DFT results

According to r²SCAN, Fe2MnGa in P4/mmm has an E_form of -0.1 eV/atom.
At the r2SCAN+rVV10 level, ZrPtSbS4Br3 in P-1 shows an E_form of -0.9 eV/atom.
At the r²SCAN level, GaLiSiTeS3 in P1 shows an E_form of -0.8 eV/atom.
At the r²SCAN level, SnGa2Ir2 in P-4c2 shows an E_form of -0.4 eV/atom.
At the r2SCAN+D4 level, tantalum diselenide in P-62c shows an E_form of -0.9 eV/atom.
According to r2SCAN+rVV10, NaKSi10O21 in P2/c has an E_form of -2.9 eV/atom.
According to PBEsol, Ag3Sb in P63/mmc has an E_form of 0.0 eV/atom. When Ag3Sb (Pmm2) is measured, the formation enthalpy is -0.5199 kJ/mol, or -0.001347 eV/atom (powder, EMF).
According to r2SCAN+rVV10, Ga3AsS3 in Pc has an E_form of -0.7 eV/atom.
According to r²SCAN, Zr2HfMgN4 in P63/mmc has an E_form of -1.8 eV/atom.
According to r2SCAN+rVV10, indium in Cmce has an E_form of 0.0 eV/atom.
According to r2SCAN+rVV10, 1T-HfS2 in P-3m1 has an E_form of -1.8 eV/atom.
According to r²SCAN, V4Ti5C6 in P21/m has an E_form of -0.7 eV/atom.